* AlSc4YN6 [P3m1], neutral yttrium vacancy (V_Y), 48-atom cell, chemical potentials of the pure elements: DFT (r2SCAN) defect formation energy 8.48 eV
* Ni3W [I4/mmm]: DFT (PBEsol) Debye temperature from elastic constants 434.9 K
* NiSiSe [Pca21], (100) surface, 8.5 Å film: DFT (LDA) (remark: doubtful: it includes the strain energy of another functional's geometry) surface energy 1.07 J/m²
* GeSeTe [C2/m]: vdW-DF3-opt2 (remark: doubtful: it includes the strain energy of another functional's geometry) ΔHf -0.07 eV per atom
* tetragonal WCoSr2O6 (100), slab thickness = 11.0 Å: DFT (r2SCAN) (remark: not the ground state) mean nearest-neighbor separation 1.990 Å, film thickness (nucleus to nucleus) 11.00 Å, shortest nearest-neighbor distance 1.766 Å
* VHf5C2N4 [P3m1], neutral nitrogen-on-carbon antisite defect (N_C) (next to 3 Hf and 3 V), 48-atom cell, chemical potentials of the pure elements: PET-OMat-S (machine-learned potential) defect formation energy -1.53 eV
* TaHfScO6 [P4_2nm]: DFT (r2SCAN) atomic volume 12.1 Å³/atom
* Sn4CdSe5 (100) [I4/m], slab thickness = 9.3 Å: HISS VBM depth below vacuum 4.77 eV
* Cu5Au2Pd4 (100) [C2/m], slab thickness = 6.4 Å: optB88-vdW (remark: doubtful) workfunction 4.98 eV
* La2Ni3Si2 [C2/m], (100) surface, 9.5 Å film: DFT (PBEsol) workfunction 2.51 eV
* SnPt4 [C2/c]: hybrid DFT (HSE06) density of states N(E) averaged over approximately EF ± 0.4 eV 0.433 states/eV per atom
* LaCaS2 [P4/mmm]: SevenNet-l3i5 (machine-learned potential) bulk modulus K 66 GPa
* HfCoGe2 [P4/nmm], (101) surface, 10.4 Å film: hybrid DFT (HSE06) (remark: doubtful: it includes the strain energy of another functional's geometry) surface energy 1.78 J/m²
* CuRu4Ta3 [Pmmm], neutral copper-on-tantalum antisite defect (Cu_Ta) (8-fold site), 32-atom cell, chemical potentials of the pure elements: r2SCAN+D3(BJ)-ATM (remark: doubtful: it includes the strain energy of another functional's geometry) defect formation energy 1.08 eV
* HfGeO4 [P2_12_12]: sX-LDA computed min. direct gap 4.862 eV
* M'-TaGdO4: DFT (r2SCAN) atomic volume 12.7 Å³/atom; vs observed: volume = 12.61 Å³/atom (diffraction)
* Sn3TiS6Se2 [C2], neutral sulfur-on-tin antisite defect (S_Sn) (next to 4 S and 2 Se), 24-atom cell, chemical potentials of the pure elements: r2SCAN-L (remark: doubtful: it includes the strain energy of another functional's geometry) defect formation energy 2.33 eV
* Na2GeS3 [P2_1/c]: OFR2 (remark: doubtful: it includes the strain energy of another functional's geometry) ΔHf -0.92 eV per atom
* Fe5Si3 [P63/mcm], Ir substituting for Fe (8-fold site), 1 in 20: DFT (PBEsol) substitutional energy 0.73 eV
* BaMnP [P4/nmm], (100) surface, 3.8 Å film: PBEsol+SOC surface energy 1.07 J/m²
* SrNi2F6 [P-31m], (11-20) surface, 7.8 Å film: DFT (r2SCAN) CBM depth below vacuum 3.93 eV
* Ga4AuPt3Sr2 [C222], aluminum substituting for gallium (Al_Ga) (site 2 of 3), 1-in-12 replacement: DFT (r2SCAN) a-axis lattice constant 6.282 Å, b 6.340 Å, c lattice constant 10.14 Å, doped-site bond distance d_avg, averaged over the 4 nearest neighbours 2.542 Å, ΔV/V (per-atom volumes) -0.090 %
* Re3TaS4Te4 [R3m], arsenic substituting for sulfur (As_S) (next to 3 Re), 1-in-16 replacement: DFT (LDA) density of states N(E) averaged over approximately EF ± 0.4 eV 0.448 states/eV per atom
* GaTi4Ge7 [C2]: DFT (r2SCAN) density of states N(E) averaged over approximately EF ± 0.4 eV 0.273 states/eV per atom